Computed values

MgZnSe₂ (space group R3m)
functional: DFT-PBEsol
remark: without LO-TO splitting
highest phonon wavenumber at q = 0 (without LO–TO splitting): 294 cm-1

Zn₃STe₂ (space group I-4m2)
functional: DFT-PBEsol
remark: doubtful
static dielectric constant κ: 11.4

chalcopyrite AgAlSe₂
functional: DFT-PBEsol
remark: without LO-TO splitting
highest phonon wavenumber at q = 0 (without LO–TO splitting): 353 cm-1

RuRhAgTi (space group F-43m)
functional: DFT-PBE
near-Fermi-level density of states (DOS, window half-width ≈ 0.2 eV): 1.302 states/eV per atom
average v_F: 2.281 10⁵ m/s

hexagonal Li₃P, +1.5% biaxial strain in the (11-20) plane
functional: GW (G0W0 from PBE)
theoretical minimum direct band gap: 2.895 eV

layered LiCoO₂, -1% biaxial strain in the (10-10) plane
functional: DFT-PBEsol
volume per atom: 7.8 Å³/atom
observed: unstrained LiCoO2 (R-3m): volume = 8.04 Å³/atom (298 K, diffraction)

Mg₃In₂ (space group R-3m)
functional: PET-OMAD-S (machine-learned potential)
E_f: -0.04 eV per atom

Zn₂SSe (space group P3m1)
functional: PBEsol on HSE06 bands + spin-orbit coupling
μ_h,ab (300 K): 101.7 cm2/V·s
μ_h (∥ c, 300 K): 27.59 cm2/V·s
average hole drift mobility in the plane of strain at 300 K: 101.7 cm2/V·s
300 K hole mobility in the direction normal to the strained plane: 27.59 cm2/V·s

γ-TiCu (space group P4/nmm)
functional: DFT-PBEsol
cell length a: 3.077 Å
c: 5.843 Å
theoretical density: 6.690 g/cc
avg. NN distance r_NN: 2.566 Å
observed: a = 3.107, c = 5.919 Å (γ, B11); TiCu (amorphous): density = 6.25 g/cm³

Ti₂MoRu (space group P4/mmm)
functional: PET-MAD-S 1.6 (machine-learned potential)
shear modulus (VRH average): 66.04 GPa
Young's modulus (Voigt–Reuss–Hill average): 175.1 GPa
elastic stiffness c11: 298.8 GPa
elastic stiffness c12: 109.8 GPa
elastic stiffness c13: 94.15 GPa
elastic stiffness c33: 311.2 GPa

ZrTaCN (space group P4/mmm)
functional: DFT-PBEsol
E_f: -1.12 eV per atom

NaBiSe₂ (space group R-3m)
functional: DFT-PBEsol
elastic stiffness c33: 50.31 GPa
elastic stiffness c44: 22.63 GPa
VRH Poisson's ratio: 0.254
longitudinal acoustic velocity (polycrystalline average): 3.313 km/s
v_t (polycrystal): 1.902 km/s
Θ_D (elastic): 211.3 K